Computed values

Calculations on K<sub>2</sub>Ti<sub>4</sub>O<sub>9</sub> (C2/m) (uniaxial ε_[010] = +2.4%, ε<sub>⊥</sub> = 0) with PBEsol yield a hole mass (harmonic mean over directions) of 4.429 m_e, an energy relative to the unstrained cell of 4.853 meV/atom and a uniaxial stress, positive in tension of 4.790 GPa.
With v2-sregTM, we obtain for CdOsF<sub>6</sub> (R-3) a spin polarisation near the Fermi level of -100 % and a largest spin moment on one atom of 1.607 μB.
Measurements on TaSe2 (P63/mmc) at ambient pressure find a volume of 21.58 Å³/atom (diffraction). Calculations on TaSe<sub>2</sub> (R3m) (external pressure of 6 GPa) with HSE06+D3(BJ) yield a volume of 19 Å³ per atom.
Calculations on Hf4Pt3Co (Pm) with PBEsol yield a volume of 18 Å³ per atom.
With LDA, we obtain for Cr<sub>4</sub>TlGa (P4/nmm) a density of states within about 0.4 eV of the Fermi level of 1.055 states/eV per atom and a largest spin moment on one atom of 0.000 μB.
With PET-OMAD-S (machine-learned potential), we obtain for Mg<sub>2</sub>Hg<sub>2</sub>SSe<sub>3</sub> (R3m) (uniaxial strain ε = +0.75% along [1-100]) an energy relative to the unstrained cell of 0.172 meV/atom and a uniaxial stress, positive in tension of 0.287 GPa.
With r2SCAN, we obtain for Zr<sub>12</sub>Cu<sub>3</sub>Ni (I4/mmm) a density of states within about 0.4 eV of the Fermi level of 0.881 states/eV per atom.
With r2SCAN, we obtain for Ti<sub>6</sub>CoNi (P-6m2) a density of 5.415 g/cm³, a mean distance to the nearest neighbour of 2.595 Å, a lattice constant a of 2.928 Å, a lattice constant c of 16.72 Å and a mean distance from the Ti site to its 12 nearest neighbours of 2.840 Å.
With r2SCAN, we obtain for Mn<sub>6</sub>ZnSnN<sub>2</sub> (P4/mmm) a net magnetic moment of 2.1 μB per atom.
Calculations on cubic Ba2NbIrO6 (#225) with HSE06 (remark: doubtful) yield a mean electron effective mass of 0.38 electron masses.
With MS0, we obtain for LiNbCoAl (P-43m) a calculated band gap of 0.0 eV.
Calculations on BeTl<sub>2</sub>SiTe<sub>4</sub> (Fmm2) with PBEsol yield a formation energy of -0.2 eV per atom.